In the lab, SnZnO3 (R-3) shows a band gap of 3.7 eV (powder, optical absorption). Within DD-r2SCANH with spin-orbit coupling, ilmenite-type SnZnO3 [R-3] is found to have a theoretical electronic band gap of 4.36 eV.